First-principles data

At the r2SCAN level, Al₂NP (Pmc2₁, No. 26) shows a V/N of 15 A^3/atom.
According to MACE-MPA-0 (machine-learned potential), a tantalum-for-titanium substitution in Ti₄NbRu₅ (P4/m, No. 83) (1 in 12) has a substitutional energy of 0.8 eV.
According to PET-OMat-S (machine-learned potential), Ti₂PtPdSi₂ (Pmn2₁, No. 31) has a formation energy of -0.9 eV/atom.
At the PBE level, GaAl₅N₃As₃ (P3m1, No. 156) shows a mean density of states in a window of roughly ±0.4 eV centred on EF of 0.085 states/eV per atom.
At the PBEsol level, a carbon-for-nitrogen substitution (4-fold site) in Zr₃N₂O₃ (Cmc2₁, No. 36) (12.5% C) shows a total spin magnetic moment of the cell of 1 μ_B and a maximum site-projected spin moment of 0.444 μ_B.
At the r2SCAN level, the neutral germanium vacancy (site 2 of 2) in Si₂CGe (Pm, No. 6) (32-atom cell) shows a mean density of states in a window of roughly ±0.4 eV centred on EF of 0.177 states/eV per atom.
At the PET-OMAD-S (machine-learned potential) level, Cd₃ZnTe₃Se (R3m, No. 160) shows a S-wave velocity of the polycrystalline material of 1.649 km s⁻¹ and a Debye temperature from elastic wave velocities of 175.4 K.
At the PBE level, the (0 0 1) face of ZnSnO₃ (C2/m, No. 12) (18.0 Å film) shows an average nearest-neighbour interatomic distance of 1.979 Å, a vertical distance between the film's topmost and bottommost nuclei of 16.71 Å and a separation of the closest pair of atoms of 1.894 Å.
At the PBE+D3(BJ) level, the (11-20) surface of wurtzite InN (P63mc) (5.4 Å film) (remark: doubtful: it includes the strain energy of another functional's geometry) shows a surface energy per unit area of 1.6 J m-2.
At the LDA level, ZrTiSeS5 (Pm) shows a calculated bandgap of 0.4 eV.
At the rev-vdW-DF2 level, a two-dimensional structure of CdNi₂Br₆ (C2/m, No. 12) (1 layer) shows an electron affinity (EA) of 5.5 eV.
According to SevenNet-l3i5 (machine-learned potential), Hf₂PbSi₃N₈ (Pm, No. 6) (remark: doubtful: the cell and its end members may not have kept one structure) has an energy relative to the composition-weighted average of Pb₃Si₃N₈ and Hf₃Si₃N₈ in their P6̄ forms of 2.015 meV per atom.
According to PET-OMAD-S (machine-learned potential), Hf₃CN₂ (C2/m, No. 12) has a formation energy of -1.7 eV/atom.
At the LDA level, a (100)-cut slab of WIr (about 11 Å thick, with Ni for the outermost Ir) shows a mean density of states in a window of roughly ±0.2 eV centred on EF of 0.780 states/eV per atom.
According to HSE06@PBE, the (0 1 0) face of Cd₃HgZnTe₅ (Cm, No. 8) (4.5 Å film) has an electron affinity (EA) of 3.1 eV.
According to PBE, a two-dimensional structure of WMoS₃Se (Cm, No. 8) (2 layers) (remark: doubtful) has an electron affinity (EA) of 4.6 eV.
According to PET-OMAD-S (machine-learned potential), a two-dimensional structure of TaNbSeSTe₂ has a formation energy of -0.7 eV/atom.
At the HSE06@PBE level, an antimony-for-arsenic substitution (site 3 of 4) in Ga₅PAs₄ (Cm, No. 8) (1 in 12) shows a calculated largest eigenvalue gap in the neighborhood of the Fermi level of 1.270 eV and a calculated energy separation between the highest filled and lowest empty states of 1.270 eV. When undoped GaP0.2As0.8 (alloy, F-43m) is measured, the band gap is 1.65 eV (300 K, direct, electroreflectance).
According to r2SCAN, NiAs-type SnCu (P6₃/mmc, No. 194) has a mean density of states in a window of roughly ±0.2 eV centred on EF of 0.300 states/eV per atom and an average Fermi velocity of 12.04 10⁵ m/s.
According to PBE+D3(BJ), a selenium-for-sulfur substitution in a sheet of SnS₂ (1 in 24) has an electron affinity (EA) of 5.2 eV.
At the PBEsol level, Na₂MgZnAs₂ (P4̄m2, No. 115) (under -2% of biaxial strain in the (001) plane) shows an a of 4.138 Å and a cell parameter along the c axis of 7.199 Å.
According to r2SCAN, the (1 0 0) face of LaScGe (I4/mmm, No. 139) (8.6 Å film) has a surface energy per unit area of 1.2 J m-2.
At the PBEsol level, a (110)-cut slab of Ta (about 14 Å thick, with Mo for the outermost Ta) shows an average nearest-neighbour interatomic distance of 2.695 Å, a thickness between the outermost atoms of 11.12 Å and a nearest-neighbour separation between a substitutional atom and the host film of 2.639 Å.
According to vdW-DF-cx, the (10-10) surface of wurtzite GaN (P63mc) (8.3 Å film) has a calculated bandgap of 1.6 eV. In the lab, bulk GaN (2H, P63mc) shows a band gap of 3.39 eV (300 K).
According to r2SCAN, chalcopyrite AgGaSe₂ has a calculated largest eigenvalue gap in the neighborhood of the Fermi level of 0.805 eV and a calculated energy separation between the highest filled and lowest empty states of 0.805 eV. In the lab, it shows a band gap of 1.7 eV (optical absorption edge).
At the PBEsol+D3(BJ) level, Sn2SSe3 (P21/m) (remark: doubtful) shows a directional harmonic mean hole mass ⟨1/mh*⟩⁻¹ of 0.551 m₀.
At the PBE level, BeZnS₂ (P4̄m2, No. 115) shows a static εr of 9.
According to PBEsol, the (11-20) surface of GeSi2C2Sn (P3m1) (7.0 Å film) has an average nearest-neighbour interatomic distance of 1.974 Å, a vertical distance between the film's topmost and bottommost nuclei of 6.843 Å and a separation of the closest pair of atoms of 1.789 Å.
According to LDA, a sheet of Hf2S3Se (Cm) (1 layer) has a calculated smallest direct gap of 0.899 eV.
At the r2SCAN level, a bismuth-for-lead substitution in Ag₅Pb₂O₆ (P3̄1m, No. 162) (1 in 4) shows a mean density of states in a window of roughly ±0.4 eV centred on EF of 0.063 states/eV per atom.
According to r2SCAN, MoAl₅ (P6₃22, No. 182) has a mean density of states in a window of roughly ±0.4 eV centred on EF of 0.189 states/eV per atom.
According to MACE-MPA-0 (machine-learned potential), BeCdO₂ (Pmn2₁, No. 31) has a formation energy of -1.9 eV/atom.